Calculated properties

compound & symmetry & case & method & calculated band gap [eV] & observed \\
\hline
NaPSn & P63mc & - & HSEsol & 1.1 & band gap = 0.95 eV (powder, diffuse reflectance) \\
CN2Nb2Ti & P-3m1 & - & GGA-PBEsol & 0.0 & - \\
GeScGaTe4 & R3m & on the lattice of GeScSbTe4 & rev-vdW-DF2 & 0.0 & - \\
In2GaAlN4 & P3m1 & +2.4% uniaxial strain along [0001] & GW (G₀W₀@PBEsol) & 0.8 & - \\